First-principles data

Experiment gives GaAlO3 (alloy, R-3c) a band gap of 6.45 eV (film, XPS energy-loss onset). When GaAlO3 in R-3 is calculated with HSE06@PBE, the theoretical minimum direct energy gap is 5.555 eV.
When InAl$_{2}$As$_{3}$ in P3m1 is calculated with HSE06@PBE, the theoretical minimum direct energy gap is 1.579 eV.
When Zn$_{5}$S$_{3}$SeTe in Imm2 is calculated with PBEsol, the theoretical minimum direct energy gap is 1.120 eV.
When the (001) AgReO$_{4}$ surface in I4$_{1}$/a (film thickness 8.7 Å) is calculated with PBE0@PBE, the theoretical minimum direct energy gap is 4.600 eV.